{"formula": "Sn", "sg": "P6/mmm", "experiment": "Sn (I41/amd): volume 27.05 Å³/atom (diffraction)", "xc": "DFT (LDA)", "cell volume per atom [Å^3/atom]": 26}